## tetragonal ordered FeS$_{0.25}$Te$_{0.75}$ (I4mm), pressure: 3 GPa
r2SCAN+rVV10 results
magnetic moment per atom: 1.13 Bohr magnetons per atom

## trigonal GaInSc$_{2}$Se$_{6}$ (P$\bar{3}$m1)
DFT-PBE results
volume per atom: 26.7 Å³/atom

## monoclinic AlGaO$_{3}$ (P2$_{1}$), uniaxial strain ∥ [100]: +0.75%
DFT-PBEsol results
distance from oxygen to the furthest atom in its first coordination sphere: 1.899 Å
avg. transverse strain ε$_{T}$: -0.159 %

## Bi3SbTe6 (R-3m)
PBE+D3(BJ) results
density: 7.600 g/cm^3
mean nearest-neighbour (NN) spacing: 3.071 Å
lattice parameter a: 8.716 Å
lattice parameter c: 30.17 Å

## rhombohedral AlCu$_{2}$Ag (R3m)
MACE-MPA-0 (machine-learned potential) results
remark: without LO-TO splitting
highest optical phonon frequency at Γ: 260 cm⁻¹

## trigonal ordered Hf$_{0.25}$Zr$_{0.75}$Se$_{2}$ (P$\bar{3}$m1), biaxial ε$_{∥}$ = +1.5%, (0001) plane
HSEsol results
calculated smallest direct gap: 0.794 eV

## orthorhombic ordered NiGe$_{0.5}$Si$_{0.5}$ (Pmn2$_{1}$), uniaxial strain ∥ [100]: -2%
DFT-PBE results
average DOS within approximately ±0.2 eV of the Fermi level: 0.288 states/eV per atom
strain energy E$_{s}$: 1.425 meV/atom
longitudinal stress in uniaxial tension (+) or compression (−): -1.222 GPa

## trigonal ordered GaP$_{0.5}$Sb$_{0.5}$ (P3m1), at the lattice parameters of In$_{2}$PSb
DFT-PBE results
average DOS within approximately ±0.2 eV of the Fermi level: 0.109 states/eV per atom

## orthorhombic Mo$_{6}$Ti (Fmmm), biaxially strained by -2.4% in the (010) plane, cell otherwise fixed
DFT (LDA) results
average DOS within approximately ±0.2 eV of the Fermi level: 0.663 states/eV per atom

## trigonal MnCd$_{2}$S$_{2}$Se (P3m1)
SevenNet-l3i5 (machine-learned potential) results
remark: not the ground state
stiffness matrix element C44: 10.37 GPa

## trigonal ordered Sn$_{0.0625}$Ge$_{0.5625}$Si$_{0.375}$ (P3m1)
optB88-vdW results
calculated band gap: 0.00 eV

## monoclinic InAl$_{2}$GaO$_{6}$ (Cm), biaxially strained by +2% in the (001) plane, cell otherwise fixed
MACE-MPA-0 (machine-learned potential) results
strain energy E$_{s}$: 8.261 meV/atom
mean in-plane stress σ$_{∥}$ (positive = tensile): 5.864 GPa

## orthorhombic Cd3SSeTe (Imm2), in the unit cell of Hg3SSeTe
DFT-PBEsol results
electron effective mass: 0.05 m₀

## tetragonal ZnSnSe$_{2}$ (P4/mmm)
DFT (LDA) results
average DOS within approximately ±0.2 eV of the Fermi level: 0.464 states/eV per atom
Fermi velocity averaged over the Fermi surface: 6.082 10⁵ m/s

## orthorhombic Ca$_{2}$Si, shear strain of +5.4% between the [100] and [010] directions
DFT-PBEsol results
mean nearest-neighbour (NN) spacing: 2.982 Å
shortest bond length from Ca to its first coordination sphere: 2.930 Å
distance from calcium to the furthest atom in its first coordination sphere: 3.291 Å

## trigonal NbSi$_{5}$C$_{6}$ (P3m1)
GFN1-xTB (tight binding) results
stiffness matrix element C33: 368.2 GPa
stiffness matrix element C44: 72.92 GPa
VRH Poisson's ratio: 0.268
longitudinal sound speed in the polycrystalline material: 9.337 km s⁻¹
shear sound speed (polycrystalline): 5.255 km s⁻¹
Debye temperature from elastic constants: 766.5 K

## Ti2TaVSi4 (Pmm2), +0.5% biaxial strain in the (001) plane
SevenNet-0 (machine-learned potential) results
remark: doubtful: it relaxed to a cell whose proportions differ from the given one's by over 8%
strain energy E$_{s}$: 0.463 meV/atom
mean in-plane stress σ$_{∥}$ (positive = tensile): 0.878 GPa

## cubic Fe (Fm$\bar{3}$m)
DFT-PBEsol results
remark: doubtful
B$_{0}$: 320 GPa
observed: Fe (phase not stated): bulk modulus = 173.1 GPa (293 K, cubic, from single-crystal elastic constants)

## tetragonal TaTiC$_{2}$ (P4/mmm)
DFT-r2SCAN results
average DOS within approximately ±0.2 eV of the Fermi level: 0.281 states/eV per atom
Fermi velocity averaged over the Fermi surface: 7.188 10⁵ m/s
modulus of rigidity (Hill average): 229.4 GPa
polycrystalline Young's modulus (Hill): 550.5 GPa
stiffness matrix element C11: 601.6 GPa
stiffness matrix element C12: 189.2 GPa

## rock-salt ScN (Fm$\bar{3}$m), uniaxial strain ∥ [001]: +1%
DFT-PBEsol results
volume per atom: 11.3 Å³/atom
observed: unstrained ScN (Fm-3m): volume = 10.94 Å³/atom (diffraction)

## orthorhombic Al$_{2}$Ni$_{2}$CoTi (Amm2)
MACE-MPA-0 (machine-learned potential) results
volume per atom: 12.6 Å³/atom

## MgO (Fm-3m)
DFT-PBE results
maximum zone-centre phonon frequency ω$_{max}$ of the modelled cell: 551.4 cm⁻¹

## rhombohedral WNbTa$_{2}$C$_{3}$ (R3m), pressure: 10 GPa
LAK results
average DOS within approximately ±0.2 eV of the Fermi level: 0.207 states/eV per atom

## monoclinic NiPdGeSi (Pm)
MACE-MPA-0 (machine-learned potential) results
volume per atom: 14.2 Å³/atom